Q: What does HSE06 hybrid DFT give for substitutional P on the O site (P(O)) (site 1 of 5) in Ba2TiSnO6 (barium titanium tin oxide) (space group Pmm2, no. 25) (1 in every 24 substituted)?
A: The calculated largest gap near E_F is 1.385 eV, the calculated energy gap between occupied and unoccupied states is 1.385 eV, the net spin magnetisation per cell is 1 Bohr magnetons and the maximum site-projected spin moment is 0.459 Bohr magnetons.

Task: estimate the r2SCAN+D3(BJ) result for a neutral F interstitial (F(i)) in Bi2InSb3Te9 (space group P3m1, no. 156) (45-atom host supercell) (remark: doubtful: the moment doesn't fit the electron count, so bands are partly filled on this k-mesh).
Answer: calculated largest gap near E_F 0.260 eV and calculated energy gap between occupied and unoccupied states 0.000 eV

Task: estimate the PBEsol0 result for Ba5Ta4O15 (barium tantalum oxide) (space group P-3m1, no. 164).
Answer: calculated largest gap near E_F 5.171 eV and calculated energy gap between occupied and unoccupied states 5.171 eV
As measured, it has a band gap of 4.06 eV (undoped).

Q: What does optPBE-vdW give for a neutral Ag monovacancy (V(Ag)) in RbKAgP (rubidium potassium silver phosphide) (space group Amm2, no. 38) (32-atom host supercell)?
A: The calculated largest gap near E_F is 1.055 eV and the calculated energy gap between occupied and unoccupied states is 0.000 eV.

Q: What does HSE06 hybrid DFT give for substitutional Al on the Ga site (Al(Ga)) in CuGaO2 (copper gallium oxide) (space group Pna21, no. 33) (x_Al = 25%) (remark: doubtful: the cells may differ in a second way, such as a distortion that only some of them made, so their differences needn't come from the stated change)?
A: The calculated largest gap near E_F is 1.216 eV and the calculated energy gap between occupied and unoccupied states is 1.216 eV.
Measurements on undoped CuGaO2 (Pna21) find a band gap of 1.47 eV (powder, diffuse reflectance absorption edge).

Q: What does GW (G0W0 from r2SCAN) give for ordered Si0.5Ge0.5 (space group P-4m2, no. 115)?
A: The calculated largest gap near E_F is 0.730 eV and the calculated energy gap between occupied and unoccupied states is 0.730 eV.
Experimentally, Si0.5Ge0.5 (alloy, amorphous) has an optical gap of 1.45 eV (film, hydrogenated a-Si,Ge:H, about 50 at.% Ge, glow discharge, Tauc plot).

Q: What does HSE06 hybrid DFT give for substitutional Cl on the O site (Cl(O)) (site 2 of 5) in ordered Mg0.2Zn0.8O (space group R3m, no. 160) (1 in every 20 substituted)?
A: The calculated largest gap near E_F is 2.212 eV and the calculated energy gap between occupied and unoccupied states is 0.000 eV.
Experiment gives Mg0.2Zn0.8O (alloy, wurtzite, P63mc) an optical gap of 3.75 eV (film, 300 K, nominal composition, Mg fraction 0.1725 by EDX, Tauc plot of absorption).

Task: estimate the HSE06 hybrid DFT result for a neutral Al-on-As antisite (next to 4 Al) in GaAl5P4As2 (space group P3m1) (36-atom cell).
Answer: calculated largest gap near E_F 0.388 eV and calculated energy gap between occupied and unoccupied states 0.000 eV

Q: What does HSE06 hybrid DFT give for substitutional Cu on the Al site (Cu(Al)) in delafossite AgAlO2 (space group R-3m, no. 166) (1 in every 7 substituted) (remark: doubtful)?
A: The calculated largest gap near E_F is 1.764 eV.
When undoped AgAlO2 (3-layer polytype, R-3m) is measured, the band gap is 3.2 eV (powder, diffuse reflectance).

Q: What does HSE06 hybrid DFT give for substitutional Fe on the Sn site (Fe(Sn)) in orthorhombic CaSnO3 (1 in every 8 substituted) (remark: doubtful)?
A: The calculated largest gap near E_F is 1.568 eV.
In experiments on undoped CaSnO3 (orthorhombic perovskite, Pnma), the band gap is 4.4 eV.

Q: What does PBEsol+D3(BJ) give for substitutional Sn on the Mg site (Sn(Mg)) in chalcopyrite MgSiP2 (1 in every 10 substituted)?
A: The calculated largest gap near E_F is 0.996 eV and the calculated energy gap between occupied and unoccupied states is 0.000 eV.
In the lab, undoped MgSiP2 (chalcopyrite, I-42d) shows a band gap of 2.34 eV (UV-vis-NIR transmittance).

Task: estimate the RS-DDH result for a neutral S monovacancy (V(S)) (site 1 of 2) in La5AgS8 (lanthanum silver sulfide) (space group I-4, no. 82) (28-atom host supercell).
Answer: calculated largest gap near E_F 1.471 eV and calculated energy gap between occupied and unoccupied states 1.471 eV

Task: estimate the r2SCAN meta-GGA result for substitutional Sc on the Nb site (Sc(Nb)) in LiNbO2 (lithium niobium oxide) (space group P63/mmc, no. 194) (1 in every 8 substituted) (remark: doubtful: the moment doesn't fit the electron count, so bands are partly filled on this k-mesh).
Answer: calculated largest gap near E_F 0.932 eV and calculated energy gap between occupied and unoccupied states 0.000 eV

Task: estimate the HISS result for substitutional P on the N site (P(N)) (site 1 of 6) in Y2Sc3AlN6 (yttrium scandium aluminum nitride) (space group Pm, no. 6) (1 in every 12 substituted).
Answer: calculated largest gap near E_F 1.554 eV and calculated energy gap between occupied and unoccupied states 1.554 eV

Task: estimate the HSE06 hybrid DFT result for a neutral Al monovacancy (V(Al)) (site 3 of 3) in ordered Al0.75Ga0.25N (space group P3m1, no. 156) (32-atom host supercell).
Answer: calculated largest gap near E_F 1.413 eV, calculated energy gap between occupied and unoccupied states 1.402 eV, net spin magnetisation per cell 3 Bohr magnetons and maximum site-projected spin moment 0.566 Bohr magnetons
In experiments on Al0.75Ga0.25N (alloy, wurtzite, P63mc), the band gap is 5.25 eV (film, 300 K, deep-UV photoluminescence).

Task: estimate the HSE06 hybrid DFT result for B3 BeSe.
Answer: calculated largest gap near E_F 3.505 eV and calculated energy gap between occupied and unoccupied states 3.505 eV
In experiments on it, the band gap is 4.0 eV.

Task: estimate the GGA-PBEsol result for substitutional Na on the Cd site (Na(Cd)) in Cu2CdSiS4 (space group Pmn21, no. 31) (1 in every 4 substituted).
Answer: calculated largest gap near E_F 1.287 eV and calculated energy gap between occupied and unoccupied states 0.000 eV
In experiments on undoped Cu2CdSiS4 (Pmn21), the band gap is 2.52 eV (powder, UV/Vis/NIR diffuse reflectance).

Q: What does HISS give for substitutional In on the Tl site (In(Tl)) in TlHgGaF6 (thallium mercury gallium fluoride) (space group P312, no. 149) (x_In = 25%)?
A: The calculated largest gap near E_F is 3.763 eV and the calculated energy gap between occupied and unoccupied states is 3.763 eV.

Q: What does GGA-PBEsol give for substitutional Na on the Hg site (Na(Hg)) in cinnabar (HgS) (1 in every 12 substituted)?
A: The calculated largest gap near E_F is 1.082 eV and the calculated energy gap between occupied and unoccupied states is 0.000 eV.
In the lab, undoped HgS (red HgS, P3121) shows a band gap of 2.1 eV.

Task: estimate the HISS result for substitutional S on the O site (S(O)) (next to 2 Fe) in Ba3ZrFe2O9 (barium zirconium iron oxide) (space group P-3m1, no. 164) (x_S = 11.1%) (remark: doubtful: the moment doesn't fit the electron count, so bands are partly filled on this k-mesh).
Answer: calculated largest gap near E_F 0.298 eV, calculated energy gap between occupied and unoccupied states 0.000 eV, net spin magnetisation per cell 8.5 Bohr magnetons and maximum site-projected spin moment 3.917 Bohr magnetons

Task: estimate the HISS result for Zn4STe3 (space group R3m).
Answer: calculated largest gap near E_F 1.773 eV and calculated energy gap between occupied and unoccupied states 1.773 eV

Q: What does HSE06 hybrid DFT give for Rb2Ba3Cu2Sb2S10 (space group C2/m)?
A: The calculated largest gap near E_F is 2.382 eV and the calculated energy gap between occupied and unoccupied states is 2.382 eV.

Task: estimate the AM05 result for neutral In on the Bi site (In(Bi)) in InBiO4 (indium bismuth oxide) (space group P2/c, no. 13) (24-atom host supercell) (remark: doubtful).
Answer: calculated largest gap near E_F 1.360 eV

Task: estimate the GW (G0W0 from r2SCAN) result for ordered NbAs0.5P0.5 (space group C2, no. 5) (remark: doubtful: the k-points may have missed a band edge, or a crossing of bands).
Answer: calculated largest gap near E_F 0.238 eV and calculated energy gap between occupied and unoccupied states 0.238 eV

Task: estimate the r2SCAN0 result for neutral Al on the Ga site (Al(Ga)) (site 2 of 3) in YGa6AlN8 (yttrium gallium aluminum nitride) (space group P-42m, no. 111) (32-atom host supercell).
Answer: calculated largest gap near E_F 4.121 eV and calculated energy gap between occupied and unoccupied states 4.121 eV

Q: What does HSE06 hybrid DFT give for a neutral Al monovacancy (V(Al)) (site 1 of 3) in Al6PAs5 (space group P-4m2, no. 115) (48-atom host supercell) (remark: doubtful: the cells may differ in a second way, such as a distortion that only some of them made, so their differences needn't come from the stated change)?
A: The calculated largest gap near E_F is 1.432 eV.

Q: What does r2SCANh give for a neutral O interstitial (O(i)) in In2GaSb3 (indium gallium antimonide) (space group P21, no. 4) (24-atom host supercell)?
A: The calculated largest gap near E_F is 0.646 eV and the calculated energy gap between occupied and unoccupied states is 0.646 eV.

Task: estimate the HSE06 hybrid DFT result for Si substituting for As (site 3 of 4) in In7AlP4As4 (space group Pm) (12.5% Si).
Answer: calculated largest gap near E_F 0.744 eV and calculated energy gap between occupied and unoccupied states 0.000 eV

Q: What does OFR2 give for a neutral Al monovacancy (V(Al)) in La2FeAlO6 (lanthanum iron aluminum oxide) (space group I4/m, no. 87) (40-atom host supercell) (remark: not the ground state)?
A: The calculated largest gap near E_F is 0.307 eV and the calculated energy gap between occupied and unoccupied states is 0.000 eV.

Task: estimate the r2SCAN+rVV10 result for Co substituting for Fe in NaLa2FeO6 (space group R-3) (1 in 4).
Answer: calculated largest gap near E_F 0.742 eV and calculated energy gap between occupied and unoccupied states 0.547 eV

Task: estimate the DD-r2SCANH result for substitutional Bi on the Mg site (Bi(Mg)) in α-PbO2-type MgF2 (1 in every 8 substituted).
Answer: calculated largest gap near E_F 5.372 eV, calculated energy gap between occupied and unoccupied states 5.041 eV, net spin magnetisation per cell 1 Bohr magnetons and maximum site-projected spin moment 0.474 Bohr magnetons
Experimentally, undoped MgF2 (P42/mnm) has a band gap of 12.4 eV (reflectance).

Task: estimate the HISS result for Al substituting for C in K2PtC6N6 (space group P-31m) (1 in 18).
Answer: calculated largest gap near E_F 3.583 eV, calculated energy gap between occupied and unoccupied states 3.583 eV, net spin magnetisation per cell 1 Bohr magnetons and maximum site-projected spin moment 0.662 Bohr magnetons